First-principles data

Task: estimate the r²SCAN+rVV10 result for cubic LiPo (space group Fm-3m, No. 225).
Answer: magnetic moment per atom 0.00 μB/atom

Q: What does DD-r²SCANH with spin-orbit coupling give for tetragonal CaAc2Te4 (space group I-42d, No. 122)?
A: The DD-r2SCANH minimum direct gap minus fundamental gap is 0.00 eV.

Q: What does HSE06 give for cubic K3SBr (space group Pm-3m, No. 221)?
A: The calculated band gap Eg is 2.67 eV.

Q: What does r²SCAN give for orthorhombic LaSiH (space group Cmcm, No. 63)?
A: The formation energy is -0.81 eV/atom.

Q: What does PBEsol, from the optical spectrum give for MgZrS2 (space group P4/mmm) (wavelength: 633, thickness: 10)?
A: The free-carrier plasma energy is 6.29 eV.

Q: What does r²SCAN, from the optical spectrum give for tetragonal BaNi2Si2 (space group I4/mmm, No. 139)?
A: The free-carrier plasma energy is 4.87 eV.

Task: estimate the r²SCAN+rVV10 with independent particles and r²SCAN+rVV10's gap, where absorption reaches 1 per μm result for tetragonal cesium germanium tribromide (space group P4mm, No. 99).
Answer: photon energy at α = 1 × 10⁴ cm⁻¹ 0.80 eV

Q: What does r²SCAN give for orthorhombic AgZnAl (space group Ama2, No. 40)?
A: The magnetic moment per atom is 0.00 μB/atom.

Q: What does r²SCAN give for orthorhombic WNiSi (space group Cmcm, No. 63)?
A: The cell volume per atom is 12.1 Å³/atom.

Task: estimate the a learned potential, harmonic, on a structure that the potential relaxed and DFT didn't result for MgCl2 (space group Pnnm).
Answer: frequency of the softest zone-centre optic mode with a machine-learning interatomic potential (negative when imaginary) 65 cm-1, MLIP highest zone-center phonon frequency without the non-analytical correction 325 cm-1, MLIP-predicted frequency of the softest cell-doubling mode (negative for an unstable mode) 75 cm-1, imaginary soft-mode frequency from an ML potential (most negative value, 0 if none) 0 cm-1, upper limit of the phonon spectrum predicted by an ML potential 413 cm-1 and average phonon frequency from a machine-learning interatomic potential 198 cm-1

Task: estimate the derived from HSE06 and from the Bethe-Salpeter equation (on r²SCAN's bands) result for rhombohedral CsLiTeO3 (space group R3m, No. 160).
Answer: S1 exciton transition energy (minimum direct HSE06 gap − Eb) 3.43 eV

Q: What does r²SCAN+rVV10 give for cubic Hg3Se2Br2 (space group I213, No. 199)?
A: The magnetic moment per atom is 0.00 μB/atom.

Q: What does r²SCAN+rVV10 give for monoclinic CsAgCdSe2 (space group P21/c, No. 14)?
A: The magnetic moment per atom is 0.00 μB/atom.

Q: What does r²SCAN+rVV10 give for monoclinic NaSbP2S6 (space group P21, No. 4)?
A: The calculated density is 2.93 g/cm^3, the signed distance to the hull of all other phases (positive above) is 8 meV atom⁻¹ and the E_coh per atom is 3.48 eV/atom.

Q: What does r²SCAN give for cubic Cu4CdIn (space group F-43m, No. 216)?
A: The magnetic moment per atom is 0.00 μB/atom.

Task: estimate the PBEsol result for Hf2CSe MAX phase.
Answer: intrinsic resistivity at 300 K 13.1 μΩ·cm

Task: estimate the r²SCAN result for Cr3Si-type Nb3Sb (no spin).
Answer: calculated density 9.03 g/cm^3, E_coh per atom 5.82 eV/atom and electronic DOS g(EF) 0.332 per eV per atom
Experimentally, Nb3Sb (β-W, Pm-3n) has a density of 9.126 g/cm³.

Q: What does r²SCAN give for rhombohedral Sr2LuSbO6 (space group R-3, No. 148)?
A: The cell volume per atom is 13.8 Å³/atom.

Q: What does linear response in PBEsol give for hexagonal Ti4PbC2Bi (space group P-6m2, No. 187)?
A: The dimensionless e-ph coupling constant is 0.34.

Task: estimate the r²SCAN+U result for cubic Na2LiFeF6 (space group Fm-3m, No. 225).
Answer: calculated band gap Eg 3.74 eV

Task: estimate the r²SCAN+D4 result for monoclinic CdSb2S3I2 (space group C2/m, No. 12).
Answer: formation energy -0.45 eV/atom

Task: estimate the r²SCAN+rVV10 result for cubic Rb2NaTlF6 (space group Fm-3m, No. 225).
Answer: magnetic moment per atom 0.00 μB/atom

Q: What does DD-r²SCANH with spin-orbit coupling give for tetragonal RbSn2Br5 (space group I4/mcm, No. 140)?
A: The calculated band gap Eg is 3.65 eV.
In the lab, it shows an optical gap of 3.08 eV (powder, 295 K, diffuse reflectance).

Q: What does r²SCAN, of the electrons alone, at long wavelengths give for 1T-zirconium(IV) sulfide?
A: The refractive index (RI) is 2.744 and the linear birefringence is 0.925.
Experimentally, it has a refractive index of 1.74 (along c).

Q: What does PBEsol give for hexagonal SrPtP (space group P-6m2, No. 187)?
A: The phonon-limited (1/ρ)(dρ/dT) at T = 300 K is 0.36 % per K.

Q: What does PBEsol give for Pt2CuGa (space group P4/mmm)?
A: The magnetic moment per atom is 0.00 μB/atom.

Q: What does r²SCAN give for K5BiWO4 (space group P21)?
A: The magnetic moment per atom is 0.00 μB/atom.

Q: What does anisotropic Eliashberg theory in PBEsol give for tetragonal ZrTa3C4 (space group P4/mmm, No. 123)?
A: The superconducting critical temperature Tc (anisotropic Migdal–Eliashberg) is 7.4 K.

Q: What does r²SCAN give for rhombohedral ZnPtO3 (space group R-3, No. 148)?
A: The formation energy is -1.01 eV/atom.

Task: estimate the r²SCAN result for orthorhombic LaRh5Pd2In9 (space group Amm2, No. 38).
Answer: cell volume per atom 19.2 Å³/atom

Task: estimate the a calculation of effective masses (r²SCAN on HSE06's structure, without spin-orbit coupling) result for rhombohedral Mg3GaN3 (space group R3m, No. 160).
Answer: direction-averaged hole mass 4.10 m_0, electron effective mass for density of states calculations 0.19 m_0, smallest principal value of the conduction-band effective mass tensor 0.18 m_0, largest principal value of the conduction-band effective mass tensor 0.21 m_0, CB to CB+1 separation ΔE at the CBM k-point 2.76 eV and DOS effective mass md* for holes 9.26 m_0

Task: estimate the r²SCAN+rVV10 result for tetragonal BaMnAsF (space group P4/nmm, No. 129).
Answer: separation ΔE between the top valence band and the next lower band at the hole band edge 0.00 eV, minimum CB to CB+1 separation ΔE_min around the CBM 0.00 eV, smallest energy separation to the next band among states near the valence band maximum 0.00 eV, magnitude of the exchange splitting of the conduction band edge 0.00 eV and splitting between the spin-up and spin-down valence band maxima 0.00 eV